Simulation summary

According to rev-vdW-DF2, elemental iodine (I) (space group Cmcm) has a net magnetic moment of 0.00 μB/atom.

According to r2SCAN, Sr2IrNbO6 (space group P21/c) has a net magnetic moment of 0.00 μB/atom.

At the r2SCAN+rVV10 level, RbAuSi4As4 (space group P2/m) shows a net magnetic moment of 0.00 μB/atom.

According to r2SCAN+rVV10, KCu2ClF5 (space group Ima2) has a net magnetic moment of 0.00 μB/atom.

At the r2SCAN level, Na3Cr(PO4)2 (space group C2/m) shows a net magnetic moment of 0.00 μB/atom. Experiment gives Na3Cr(PO4)2 (C2/c) a saturation moment per atom of 0.2071 μB (powder, in a saturating field, 1.6 K, pulsed-field magnetisation scaled to SQUID data).

At the r2SCAN+rVV10 level, caesium selenide (Cs2Se) (space group P-3m1) shows a net magnetic moment of 0.00 μB/atom.

At the r2SCAN+rVV10 level, Sc2Sn3I8Br4 (space group C2/m) shows a net magnetic moment of 0.00 μB/atom.

According to r2SCANh, lithium aluminum disulfide (LiAlS2) (space group R-3m) has a net magnetic moment of 0.00 μB/atom.

According to r2SCAN+rVV10, K5AlTe4 (space group Pmmn) has a net magnetic moment of 0.00 μB/atom.

At the r2SCAN level, Ba4Co2Fe2O11 (space group R-3m) shows a net magnetic moment of 0.00 μB/atom.

According to r2SCAN+rVV10, bismuth(III) telluride (Bi2Te3) (space group P-3m1) has a net magnetic moment of 0.00 μB/atom.

At the HSE06 level, Ba2ThTiO6 (space group Fm-3m) shows a net magnetic moment of 0.00 μB/atom.

At the PBEsol level, Na2VSiO5 (space group P4/nmm) (remark: the magnetic order is undecided) shows a net magnetic moment of 0.11 μB/atom.

At the r2SCAN+rVV10 level, Zr2TiI6 (space group P21/m) shows a net magnetic moment of 0.00 μB/atom.

At the r2SCAN+rVV10 level, VNBr2 (space group C2/m) shows a net magnetic moment of 0.00 μB/atom.

At the r2SCAN level, CAS2 (CaAl2Si2O8) (space group P-3c1) shows a net magnetic moment of 0.00 μB/atom.

According to r2SCAN+rVV10, BaFeCu5As2 (space group Pmm2) has a net magnetic moment of 0.00 μB/atom.

At the r2SCAN level, RbCrO2 (space group R-3m) shows a net magnetic moment of 0.00 μB/atom.

At the r2SCAN+rVV10 level, GdBi2I4Br (space group P21/m) (remark: the magnetic order is undecided) shows a net magnetic moment of 0.88 μB/atom.

According to r2SCAN+rVV10, barium hexafluorophosphate (Ba(PF6)2) (space group P-1) has a net magnetic moment of 0.00 μB/atom.

According to r2SCAN+U, Li5Cr8Mo3O19 (space group P1) (remark: the magnetic order is undecided) has a net magnetic moment of 0.26 μB/atom.

At the r2SCAN+D4 level, SbBO3 (space group P21) shows a net magnetic moment of 0.00 μB/atom.

According to r2SCAN+U, MnCrF6 (space group P-1) has a net magnetic moment of 0.00 μB/atom.

According to r2SCAN+rVV10, Pt3Te4 (space group P-3m1) has a net magnetic moment of 0.00 μB/atom.

According to r2SCAN, Zn2SiTe4 (space group I-4) has a net magnetic moment of 0.00 μB/atom.

At the HSE06 level, CsScO2 (space group P63/mmc) shows a net magnetic moment of 0.00 μB/atom.

At the r2SCAN level, RbCdHfF7 (space group Cmcm) shows a net magnetic moment of 0.00 μB/atom.

At the r2SCAN level, monoclinic silver monoxide shows a net magnetic moment of 0.00 μB/atom.

According to r2SCAN, NiNb4S8 (space group P63/mmc) has a net magnetic moment of 0.13 μB/atom.

At the r2SCAN+U+rVV10 level, tungsten(IV) chloride (WCl4) (space group P21/c) (remark: the magnetic order is undecided) shows a net magnetic moment of 0.00 μB/atom.

According to r2SCAN, Au8In4Al7 (space group Pm) has a net magnetic moment of 0.00 μB/atom.

At the rev-vdW-DF2 level, RbHS·H2O (space group Cmc21) shows a net magnetic moment of 0.00 μB/atom.